DFT results

Crystal	Theory	Cell volume per atom [Å³/atom]	experiment
12R-lead(II) iodide	PBE+D3(BJ)	41.6	volume = 41.84 Å³/atom (diffraction)